DFT results

Ni3Fe [#139]; r2SCAN (remark: metallic, and in good metals electrons carry most of the heat); electronic contribution to the thermal conductivity (WF law, PBEsol, 300 K): 350 W/m-K; Pugh ratio (K/G): 2.18; speed of longitudinal sound waves: 6.17 km/s; transverse sound velocity: 3.29 km/s; average acoustic velocity: 3.68 km/s; ΘD: 495 K; glass limit of κ_lat: 1.4 W/m-K; vs experiment: Ni3Fe (phase not stated): Debye temperature = 400 K (calorimetric, approximate value, specific heat)
Sc5Si3 [#193]; r2SCAN (remark: metallic, and in good metals electrons carry most of the heat); electronic thermal conductivity κe at 300 K estimated using the Wiedemann-Franz law: 7.9 W/m-K; Pugh ratio (K/G): 1.21; speed of longitudinal sound waves: 7.72 km/s; transverse sound velocity: 4.85 km/s; average acoustic velocity: 5.34 km/s; ΘD: 589 K; glass limit of κ_lat: 1.3 W/m-K
BeHfSi [#194]; r2SCAN (remark: metallic, and in good metals electrons carry most of the heat); electronic thermal conductivity κe at 300 K estimated using the Wiedemann-Franz law: 57 W/m-K; Pugh ratio (K/G): 1.21; speed of longitudinal sound waves: 6.15 km/s; transverse sound velocity: 3.86 km/s; average acoustic velocity: 4.25 km/s; ΘD: 525 K; glass limit of κ_lat: 1.3 W/m-K
HfGaSe [#129]; r2SCAN (remark: metallic, and in good metals electrons carry most of the heat); electronic thermal conductivity κe at 300 K estimated using the Wiedemann-Franz law: 28 W/m-K; Pugh ratio (K/G): 2.11; speed of longitudinal sound waves: 4.42 km/s; transverse sound velocity: 2.38 km/s; average acoustic velocity: 2.66 km/s; ΘD: 297 K; glass limit of κ_lat: 0.72 W/m-K
Sn3Ir2Sc3 [#189]; r2SCAN (remark: metallic, and in good metals electrons carry most of the heat); electronic contribution to the thermal conductivity (WF law, PBEsol, 300 K): 36 W/m-K; Pugh ratio (K/G): 1.86; speed of longitudinal sound waves: 4.58 km/s; transverse sound velocity: 2.56 km/s; average acoustic velocity: 2.85 km/s; ΘD: 314 K; glass limit of κ_lat: 0.74 W/m-K
hexagonal MnSb; r2SCAN (remark: metallic, and in good metals electrons carry most of the heat); electronic contribution to the thermal conductivity (WF law, PBEsol, 300 K): 33 W/m-K; Pugh ratio (K/G): 1.59; speed of longitudinal sound waves: 3.86 km/s; transverse sound velocity: 2.26 km/s; average acoustic velocity: 2.50 km/s; ΘD: 268 K; glass limit of κ_lat: 0.60 W/m-K
InNb4C2S [#187]; r2SCAN (remark: metallic, and in good metals electrons carry most of the heat); electronic thermal conductivity κe at 300 K estimated using the Wiedemann-Franz law: 27 W/m-K; Pugh ratio (K/G): 1.73; speed of longitudinal sound waves: 6.48 km/s; transverse sound velocity: 3.70 km/s; average acoustic velocity: 4.11 km/s; ΘD: 499 K; glass limit of κ_lat: 1.3 W/m-K
La2PTe [#166]; r²SCAN+rVV10 (remark: metallic, and in good metals electrons carry most of the heat); electronic thermal conductivity at 300 K from the Wiedemann–Franz law (r2SCAN): 23 W/m-K; Pugh ratio (K/G): 1.79; speed of longitudinal sound waves: 4.49 km/s; transverse sound velocity: 2.54 km/s; average acoustic velocity: 2.83 km/s; ΘD: 270 K; glass limit of κ_lat: 0.55 W/m-K
InZn2Rh3 [#123]; r2SCAN (remark: metallic, and in good metals electrons carry most of the heat); electronic thermal conductivity κe at 300 K estimated using the Wiedemann-Franz law: 170 W/m-K; Pugh ratio (K/G): 2.25; speed of longitudinal sound waves: 5.28 km/s; transverse sound velocity: 2.79 km/s; average acoustic velocity: 3.12 km/s; ΘD: 383 K; glass limit of κ_lat: 1.0 W/m-K
Al5Ag3 [#8]; r2SCAN (remark: metallic, and in good metals electrons carry most of the heat); electronic thermal conductivity κe at 300 K estimated using the Wiedemann-Franz law: 100 W/m-K; Pugh ratio (K/G): 2.36; speed of longitudinal sound waves: 5.21 km/s; transverse sound velocity: 2.71 km/s; average acoustic velocity: 3.03 km/s; ΘD: 356 K; glass limit of κ_lat: 0.92 W/m-K
AuTi4AsN2 [#187]; r2SCAN (remark: metallic, and in good metals electrons carry most of the heat); electronic thermal conductivity κe at 300 K estimated using the Wiedemann-Franz law: 21 W/m-K; Pugh ratio (K/G): 2.20; speed of longitudinal sound waves: 6.24 km/s; transverse sound velocity: 3.32 km/s; average acoustic velocity: 3.71 km/s; ΘD: 468 K; glass limit of κ_lat: 1.3 W/m-K
Fe5Si [P-3m1]; r2SCAN (remark: metallic, and in good metals electrons carry most of the heat); electronic contribution to the thermal conductivity (WF law, PBEsol, 300 K): 35 W/m-K; Pugh ratio (K/G): 3.61; speed of longitudinal sound waves: 5.71 km/s; transverse sound velocity: 2.57 km/s; average acoustic velocity: 2.90 km/s; ΘD: 383 K; glass limit of κ_lat: 1.2 W/m-K
ZnIrSr2 [#160]; r²SCAN+rVV10 (remark: metallic, and in good metals electrons carry most of the heat); electronic thermal conductivity at 300 K from the Wiedemann–Franz law (r2SCAN): 33 W/m-K; Pugh ratio (K/G): 2.54; speed of longitudinal sound waves: 2.78 km/s; transverse sound velocity: 1.41 km/s; average acoustic velocity: 1.58 km/s; ΘD: 148 K; glass limit of κ_lat: 0.31 W/m-K
rocksalt ZrN; r2SCAN (remark: metallic, and in good metals electrons carry most of the heat); electronic thermal conductivity κe at 300 K estimated using the Wiedemann-Franz law: 51 W/m-K; Pugh ratio (K/G): 1.69; speed of longitudinal sound waves: 8.08 km/s; transverse sound velocity: 4.65 km/s; average acoustic velocity: 5.16 km/s; ΘD: 670 K; glass limit of κ_lat: 1.8 W/m-K; vs experiment: Debye temperature = 515 K (calorimetric)
AlPd2La [#194]; r2SCAN (remark: metallic, and in good metals electrons carry most of the heat); electronic thermal conductivity κe at 300 K estimated using the Wiedemann-Franz law: 37 W/m-K; Pugh ratio (K/G): 2.81; speed of longitudinal sound waves: 4.20 km/s; transverse sound velocity: 2.07 km/s; average acoustic velocity: 2.32 km/s; ΘD: 251 K; glass limit of κ_lat: 0.61 W/m-K
FeB-type HfSi [Pnma]; r2SCAN (remark: metallic, and in good metals electrons carry most of the heat); electronic thermal conductivity κe at 300 K estimated using the Wiedemann-Franz law: 41 W/m-K; Pugh ratio (K/G): 1.54; speed of longitudinal sound waves: 5.42 km/s; transverse sound velocity: 3.20 km/s; average acoustic velocity: 3.54 km/s; ΘD: 411 K; glass limit of κ_lat: 1.0 W/m-K
Zr6AlSn [P-6m2]; r2SCAN (remark: metallic, and in good metals electrons carry most of the heat); electronic thermal conductivity κe at 300 K estimated using the Wiedemann-Franz law: 10 W/m-K; Pugh ratio (K/G): 3.28; speed of longitudinal sound waves: 4.70 km/s; transverse sound velocity: 2.19 km/s; average acoustic velocity: 2.47 km/s; ΘD: 263 K; glass limit of κ_lat: 0.65 W/m-K
AgPd2W [#123]; r2SCAN (remark: metallic, and in good metals electrons carry most of the heat); electronic thermal conductivity κe at 300 K estimated using the Wiedemann-Franz law: 66 W/m-K; Pugh ratio (K/G): 2.54; speed of longitudinal sound waves: 4.55 km/s; transverse sound velocity: 2.31 km/s; average acoustic velocity: 2.59 km/s; ΘD: 309 K; glass limit of κ_lat: 0.82 W/m-K
Ga2Pd2ScBa [#164]; r2SCAN (remark: metallic, and in good metals electrons carry most of the heat); electronic thermal conductivity κe at 300 K estimated using the Wiedemann-Franz law: 15 W/m-K; Pugh ratio (K/G): 4.66; speed of longitudinal sound waves: 3.63 km/s; transverse sound velocity: 1.48 km/s; average acoustic velocity: 1.68 km/s; ΘD: 178 K; glass limit of κ_lat: 0.47 W/m-K
Pt5Co4 [#139]; r2SCAN (remark: metallic, and in good metals electrons carry most of the heat); electronic contribution to the thermal conductivity (WF law, PBEsol, 300 K): 96 W/m-K; Pugh ratio (K/G): 2.50; speed of longitudinal sound waves: 4.75 km/s; transverse sound velocity: 2.42 km/s; average acoustic velocity: 2.72 km/s; ΘD: 339 K; glass limit of κ_lat: 0.94 W/m-K
RhMoZr2 [#225]; r2SCAN (remark: metallic, and in good metals electrons carry most of the heat); electronic thermal conductivity κe at 300 K estimated using the Wiedemann-Franz law: 52 W/m-K; Pugh ratio (K/G): 2.34; speed of longitudinal sound waves: 5.45 km/s; transverse sound velocity: 2.85 km/s; average acoustic velocity: 3.18 km/s; ΘD: 363 K; glass limit of κ_lat: 0.91 W/m-K
Cu6Ca2P5 [#139]; r2SCAN (remark: metallic, and in good metals electrons carry most of the heat); electronic thermal conductivity κe at 300 K estimated using the Wiedemann-Franz law: 19 W/m-K; Pugh ratio (K/G): 1.93; speed of longitudinal sound waves: 5.85 km/s; transverse sound velocity: 3.24 km/s; average acoustic velocity: 3.61 km/s; ΘD: 436 K; glass limit of κ_lat: 1.1 W/m-K; vs experiment: Debye temperature = 265 K (from the heat capacity's T³ term, on a polycrystal)
SnAg3 [#139]; r2SCAN (remark: metallic, and in good metals electrons carry most of the heat); electronic thermal conductivity κe at 300 K estimated using the Wiedemann-Franz law: 71 W/m-K; Pugh ratio (K/G): 3.91; speed of longitudinal sound waves: 3.47 km/s; transverse sound velocity: 1.51 km/s; average acoustic velocity: 1.71 km/s; ΘD: 191 K; glass limit of κ_lat: 0.51 W/m-K
IrLaSi [#198]; r2SCAN (remark: metallic, and in good metals electrons carry most of the heat); electronic thermal conductivity κe at 300 K estimated using the Wiedemann-Franz law: 13 W/m-K; Pugh ratio (K/G): 5.04; speed of longitudinal sound waves: 4.05 km/s; transverse sound velocity: 1.61 km/s; average acoustic velocity: 1.82 km/s; ΘD: 193 K; glass limit of κ_lat: 0.52 W/m-K; vs experiment: Debye temperature = 205 K (polycrystal, calorimetric, T^3 term of the low-temperature heat capacity)
Mo3Rh5 [Amm2]; r2SCAN (remark: metallic, and in good metals electrons carry most of the heat); electronic thermal conductivity κe at 300 K estimated using the Wiedemann-Franz law: 24 W/m-K; Pugh ratio (K/G): 1.95; speed of longitudinal sound waves: 6.47 km/s; transverse sound velocity: 3.57 km/s; average acoustic velocity: 3.97 km/s; ΘD: 488 K; glass limit of κ_lat: 1.3 W/m-K
Sc3PtZn3Si2 [P-62m]; r2SCAN (remark: metallic, and in good metals electrons carry most of the heat); electronic thermal conductivity κe at 300 K estimated using the Wiedemann-Franz law: 17 W/m-K; Pugh ratio (K/G): 1.99; speed of longitudinal sound waves: 5.42 km/s; transverse sound velocity: 2.98 km/s; average acoustic velocity: 3.32 km/s; ΘD: 386 K; glass limit of κ_lat: 0.96 W/m-K
Zr3Nb2Ge3 [P63/mcm]; r2SCAN (remark: metallic, and in good metals electrons carry most of the heat); electronic thermal conductivity κe at 300 K estimated using the Wiedemann-Franz law: 12 W/m-K; Pugh ratio (K/G): 2.03; speed of longitudinal sound waves: 5.70 km/s; transverse sound velocity: 3.11 km/s; average acoustic velocity: 3.47 km/s; ΘD: 389 K; glass limit of κ_lat: 0.94 W/m-K
SnAg3Mg [#63]; r2SCAN (remark: metallic, and in good metals electrons carry most of the heat); electronic thermal conductivity κe at 300 K estimated using the Wiedemann-Franz law: 60 W/m-K; Pugh ratio (K/G): 3.86; speed of longitudinal sound waves: 3.58 km/s; transverse sound velocity: 1.57 km/s; average acoustic velocity: 1.77 km/s; ΘD: 198 K; glass limit of κ_lat: 0.53 W/m-K
Ta4WMo [P4/mmm]; r2SCAN (remark: metallic, and in good metals electrons carry most of the heat); electronic thermal conductivity κe at 300 K estimated using the Wiedemann-Franz law: 57 W/m-K; Pugh ratio (K/G): 3.88; speed of longitudinal sound waves: 4.35 km/s; transverse sound velocity: 1.91 km/s; average acoustic velocity: 2.15 km/s; ΘD: 248 K; glass limit of κ_lat: 0.68 W/m-K
TiB [#63]; r2SCAN (remark: metallic, and in good metals electrons carry most of the heat); electronic thermal conductivity κe at 300 K estimated using the Wiedemann-Franz law: 49 W/m-K; Pugh ratio (K/G): 1.06; speed of longitudinal sound waves: 10.3 km/s; transverse sound velocity: 6.63 km/s; average acoustic velocity: 7.28 km/s; ΘD: 987 K; glass limit of κ_lat: 2.7 W/m-K; vs experiment: TiB (Pnma): Debye temperature = 662 K (calorimetric, traces of TiB2, low-temperature specific heat)
Ga2NiHf6 [#189]; r2SCAN (remark: metallic, and in good metals electrons carry most of the heat); electronic contribution to the thermal conductivity (WF law, PBEsol with SOC, 300 K): 8.5 W/m-K; Pugh ratio (K/G): 1.77; speed of longitudinal sound waves: 4.30 km/s; transverse sound velocity: 2.44 km/s; average acoustic velocity: 2.71 km/s; ΘD: 302 K; glass limit of κ_lat: 0.71 W/m-K
Al3ZnY4 [#123]; r2SCAN (remark: metallic, and in good metals electrons carry most of the heat); electronic thermal conductivity κe at 300 K estimated using the Wiedemann-Franz law: 31 W/m-K; Pugh ratio (K/G): 1.84; speed of longitudinal sound waves: 5.05 km/s; transverse sound velocity: 2.83 km/s; average acoustic velocity: 3.15 km/s; ΘD: 329 K; glass limit of κ_lat: 0.73 W/m-K